| Crystal | Space group | Case | Method | Remark | Result | experiment |
|---|---|---|---|---|---|---|
| Ru3Zn intermetallic | P-6m2, hexagonal | - | r2SCAN meta-GGA | - | a-axis lattice constant 2.714 Å; lattice parameter c 8.517 Å; ρ_calc 11.27 g/cm3; mean NN distance 2.619 Å; minimum first-shell distance around Zn 2.694 Å; maximum first-shell Zn–neighbour separation r_max 2.714 Å | - |
| CuSbTe | Pmn21 | - | r2SCAN meta-GGA | - | λ_e-ph 0.460; electron mean free path λ (300 K) 6.842 nm | - |
| As4 B3 In1 | P-4m2, tetragonal | - | SCAN | - | calculated energy band gap 0.24 eV | - |
| Al3BP3Sb | Amm2 | - | GGA-PBEsol | - | average electron effective mass 0.33 mₑ | - |
| Pd2CuAs (palladium copper arsenide) | Fm-3m, cubic | - | r2SCAN meta-GGA | - | N(E) within ~0.2 eV of E_F 0.378 states/eV per atom; Fermi-surface average of v_F 7.039 10⁵ m/s; direction-averaged Drude plasma frequency 6.010 eV; direction-averaged ρλ 9.982 10⁻¹⁶ Ω m² | - |
| As1 Bi2 P1 Sc4 | P2/m, monoclinic | at 1 GPa | HSE06 hybrid DFT | - | N(E) within ~0.2 eV of E_F 0.152 states/eV per atom | - |
| As1 P6 Sb1 | R3, rhombohedral | - | GGA-PBEsol | - | min. optical phonon freq. at Γ (imag. as negative) 62.21 cm^-1 | - |
| CdHgTe2 (cadmium mercury telluride) | P-4m2, tetragonal | 1 + 1 superlattice | PET-MAD-S 1.6 (machine-learned potential) | - | κ_l,avg (300 K) 1.456 W/m·K; κ_L perpendicular to c at 300 K 1.467 W/m·K; c-axis phonon thermal conductivity κ_ph at T = 300 K 1.434 W/m·K; lattice thermal conductivity (κ_xx + κ_yy + κ_zz)/3 at 300 K with one isotope per element 1.462 W/m·K | - |
| PdF2-type magnesium fluoride | - | at 8 GPa | HSE06+BSE | - | exciton binding energy (lowest direct state) 1.476 eV; energy of the lowest optically active exciton 8.458 eV; refractive index at 589 nm including excitonic effects 1.455 | MgF2 (P42/mnm) at ambient pressure: refractive index 1.39 (at 633 nm) |
| Mn2IrB2 | Cmmm | - | GGA-PBEsol | - | average volume per atom 9.3 Å3/atom | - |
| InGa3TiSb5 | R3m | on the lattice of InGa3AlSb5 | HSE06 hybrid DFT | doubtful: the run may have ended in a false, metastable or unconverged electronic or spin state | calculated energy band gap 0.00 eV | - |
| ZrTaMo3 intermetallic | Fmm2, orthorhombic | - | r2SCAN meta-GGA | - | average volume per atom 17.1 Å3/atom | - |
| B1 C1 Mn4 | I422, tetragonal | - | MS-B86bl | - | formation energy 0.01 eV/atom | - |
| Zr2Cu3Si (zirconium copper silicide) | R-3m, rhombohedral | - | GGA-PBEsol | - | B_0 152 GPa | - |
| RbLiZnF6 (rubidium lithium zinc fluoride) | P312, trigonal | - | WC | - | elastic modulus C12 25.89 GPa | - |
| Ge1 Si1 | P-6m2, hexagonal | - | r2SCANh | - | calculated energy band gap 0.79 eV | Si0.5Ge0.5 (alloy, amorphous): optical gap 1.43 eV (film, hydrogenated a-Si,Ge:H, about 50 at.% Ge, magnetron sputtered, Tauc plot) |
| Fe6 Ge2 Si1 | P-62m, hexagonal | - | MACE-MPA-0 (machine-learned potential) | without LO-TO splitting | maximum zone-center phonon frequency (no LO-TO splitting) 329 cm^-1 | - |
| Ba2LaTaO6 (barium lanthanum tantalum oxide) | C2/m, monoclinic | - | HSE06 hybrid DFT | - | calculated energy band gap 5.11 eV | - |
| tetragonal cuprous mercuric iodide | - | -3% uniaxial strain along [001] | GGA-PBEsol | - | average volume per atom 31.3 Å3/atom | unstrained Cu2HgI4 (I-42m): volume 32.45 Å³/atom (diffraction) |
| Zr3CuAu5Al3 intermetallic | Imm2, orthorhombic | - | HSE06 hybrid DFT | - | formation energy -0.55 eV/atom | - |
| MoNb2Si2 (molybdenum niobium silicide) | P4/mbm, tetragonal | - | DFT-LDA | - | N(E) within ~0.2 eV of E_F 0.625 states/eV per atom | - |
| Al1 B1 Cu2 S4 | I-4, tetragonal | +1.6% biaxial strain in the (001) plane, other dimensions held | HSE06 hybrid DFT | - | calculated smallest direct gap 3.047 eV; E_strain 5.114 meV per atom; average in-plane stress (σ_xx + σ_yy)/2 (tensile > 0) 3.010 GPa | - |
| Ge3 Pt2 S2 Se3 | R3m, rhombohedral | at 0.5 GPa | HSE06 hybrid DFT | - | average volume per atom 19.4 Å3/atom | - |
| Al3 As1 Ga1 P2 Sb1 | Cm, monoclinic | - | r2SCAN meta-GGA | - | formation energy -0.50 eV/atom | - |